Calculated properties

crystal & space group & case & theory & remark & result & observed \\
\hline
Sr$_{2}$PbTiO$_{6}$ & I4/m & - & LAK & - & effective mass of electrons 0.39 m_0 & - \\
CrB-type ThRh & - & - & DFT (PBEsol) & - & enthalpy of formation -0.90 eV/atom & formation enthalpy = -1.205 eV/atom (orthorhombic, 298 K) \\
Sr$_{4}$PtO$_{6}$ & R-3c & +2% uniaxial strain along [1-100] & DFT (PBEsol) & - & average volume per atom 14.8 Å3/atom & unstrained Sr4PtO6 (R-3c): volume = 14.81 Å³/atom (diffraction) \\
lithium hexafluorostannate & P-31m & +1% uniaxial strain along [11-20], other dimensions held & DFT (r2SCAN) & - & calculated minimum vertical band gap 6.333 eV & - \\
InGa$_{2}$N$_{2}$Sb & Imm2 & +1% biaxial strain in the (001) plane & DFT (PBEsol) & - & lattice parameter a 3.217 Å; lattice parameter b 12.29 Å; length of lattice vector c 5.220 Å; ρ 6.498 g/cm^3; mean nearest-neighbour (NN) spacing 2.163 Å; shortest Ga–neighbor distance in the first coordination shell 1.915 Å & - \\
marcasite-type ruthenium diantimonide & Pnnm & - & DFT (r2SCAN) & - & lattice parameter a 5.976 Å; lattice parameter b 6.715 Å; length of lattice vector c 3.214 Å; ρ 8.875 g/cm^3; mean nearest-neighbour (NN) spacing 2.643 Å; shortest Ru–neighbor distance in the first coordination shell 2.643 Å & a = 5.951, b = 6.674, c = 3.179 Å (diffraction, on the paper's own axes), density = 9.18 g/cm³ (loellingite, 298 K) \\
ordered AlP$_{0.875}$Sb$_{0.125}$ & Cm & - & PET-OMat-S (machine-learned potential) & without LO-TO splitting & highest-frequency Γ mode without LO–TO splitting 447 1/cm & - \\
ordered GaSe$_{0.25}$S$_{0.75}$ & P3m1 & +1.5% biaxial strain in the (0001) plane & PBE+D3 & - & effective mass of electrons 0.16 m_0 & - \\
Ga$_{3}$InAlN$_{5}$ & Cm & on the lattice of Sc3InAlN5 & DFT (r2SCAN) & - & calculated minimum vertical band gap 1.375 eV & - \\
elemental ruthenium & - & - & DFT (PBE) & - & density of electronic states g(E) within roughly 0.2 eV on either side of the Fermi level 0.817 states/eV per atom; Fermi velocity averaged over the Fermi surface 6.661 10⁵ m/s & - \\
Zn3P2 & Pn-3m & - & PET-OMat-S (machine-learned potential) & - & average volume per atom 18.7 Å3/atom & Zn3P2 (P42/nmc): volume = 18.59 Å³/atom (diffraction) \\
PtGe$_{3}$S$_{2}$Se$_{2}$ & Imm2 & - & rev-vdW-DF2 & - & density of electronic states g(E) within roughly 0.2 eV on either side of the Fermi level 0.283 states/eV per atom & - \\